First-principles data

formula & space group & expt. & method & result \\
\hline
C6H14N4 & P21/c & - & HSE06 & theoretical minimum direct band gap 5.50 eV \\
In$_2$AsP & P$\bar{4}$m2 & - & HSE06 & theoretical minimum direct band gap 0.82 eV \\
Ta$_2$O$_5$ & C2 & Ta2O5 (Amm2): band gap 4.0 eV (powder, diffuse reflectance) & HSE06 & theoretical minimum direct band gap 4.42 eV; theoretical electronic band gap E$_g$ with SOC included 3.89 eV \\
Lu$_2$Sn$_2$O$_7$ & Fd$\bar{3}$m & - & HSE06 & theoretical minimum direct band gap 4.42 eV \\
AgBiBr$_4$ & P2/m & - & HSE06 & theoretical minimum direct band gap 2.48 eV \\
CuMg$_2$GaS$_4$ & I$\bar{4}$ & - & HSE06 & theoretical minimum direct band gap 2.98 eV; theoretical electronic band gap E$_g$ with SOC included 2.96 eV \\
CaLaCrTiO$_6$ & Pc & - & HSE06 & theoretical minimum direct band gap 3.85 eV \\
BaMnSe3 & C2/c & - & HSE06 & theoretical minimum direct band gap 0.22 eV \\
barite-type BaSeO$_4$ & - & - & HSE06 & theoretical minimum direct band gap 6.20 eV \\
CoAl$_2$F$_9$ & P$\bar{3}$m1 & - & HSE06 & theoretical minimum direct band gap 4.06 eV; calculated density 3.18 g cm⁻³; energy relative to competing phases 21 meV per atom \\
chalcopyrite BeGeP$_2$ & - & - & HSE06 & theoretical minimum direct band gap 1.92 eV; theoretical electronic band gap E$_g$ with SOC included 1.58 eV \\
In2GeSe4 & C2/c & - & HSE06 & theoretical minimum direct band gap 0.46 eV; theoretical electronic band gap E$_g$ with SOC included 0.16 eV \\